Compound & Symmetry & System & Method & Remark & Result & lab value \\
\hline
Pb5HgS6 & P-6m2 & - & GGA-PBEsol & - & ΔH$_f$ -0.38 eV per atom & - \\
Mn$_5$MgS$_3$Se$_3$ & P3m1, No. 156 & biaxially strained by +3% in the (10$\bar{1}$0) plane & GGA-PBE & - & cell volume per atom 24.9 Å^3/atom & - \\
hcp Pd & P6$_3$/mmc, No. 194 & external pressure of 4.5 GPa & GGA-PBEsol & - & cell volume per atom 14.4 Å^3/atom & Pd (Fm-3m) at ambient pressure: volume = 14.71 Å³/atom (diffraction) \\
magnesium mercury selenide (MgHgSe$_2$) & R3m, No. 160 & - & LDA & doubtful: the gap is so narrow that the bands may be crossed or inverted & calculated lowest direct bandgap 0.050 eV & - \\
FeAgOSe & R3m, No. 160 & - & GGA-PBE & - & calculated band gap 0.00 eV & - \\
SrSnO3 & R-3 & - & GGA-PBEsol & doubtful & hole effective mass (harmonic mean over directions) 2.162 m_0 & - \\
W3MoSe5Te3 & Pm & +5.4% shear strain between [010] and [001] & B3LYP & doubtful: the step to a band edge, which was taken from another method's bands, may not hold here & calculated lowest direct bandgap 1.569 eV & - \\
barium cadmium bismuth fluoride (BaCdBiF) & P4/nmm, No. 129 & - & r²SCAN & - & cell volume per atom 27.0 Å^3/atom & - \\
YGe$_2$NbO$_8$ & I$\bar{4}$, No. 82 & - & GGA-PBE & - & K$_0$ 180 GPa & - \\
Ti$_2$W$_2$Si$_3$Ge & Pmm2, No. 25 & biaxially strained by +1% in the (010) plane & PET-OMat-S (machine-learned potential) & - & energy relative to the unstrained structure 2.250 meV per atom; average in-plane normal stress (+ tensile, − compressive) 2.203 GPa & - \\
lithium zinc carbide (LiZnC$_{12}$) & P6/mmm, No. 191 & - & MACE-MPA-0 (machine-learned potential) & doubtful: it relaxed to a cell whose proportions differ from the given one's by over 8% & cell volume per atom 12.0 Å^3/atom & - \\
FeSi-type RuSi & P2$_1$3, No. 198 & +1.5% [001] uniaxial strain & GGA-PBE & - & energy relative to the unstrained structure 1.470 meV per atom; uniaxial stress σ (positive in tension) 2.472 GPa & - \\
B2 CoGa & Pm-3m & +2% biaxial strain in the (110) plane & GGA-PBE & without LO-TO splitting & maximum zone-center phonon frequency (no LO-TO splitting) 236 cm-1 & - \\
iridium cobalt silicide (IrCo$_3$Si$_4$) & R3, No. 146 & -1% [0001] uniaxial strain & GGA-PBE & - & cell volume per atom 11.6 Å^3/atom & - \\
AlGa$_2$B$_2$N$_5$ & Imm2, No. 44 & - & rVV10 & - & ΔH$_f$ -0.73 eV per atom & - \\
CoPO$_4$ & P3$_1$21, No. 152 & - & LDA & - & average DOS within approximately ±0.4 eV of the Fermi level 0.459 states/eV per atom; spin polarisation near the Fermi level -90.78 %; highest spin moment of any atom 2.862 Bohr magnetons & CoPO4 (Pnma): ordered moment = 3.1 μB (for Co, neutron powder diffraction) \\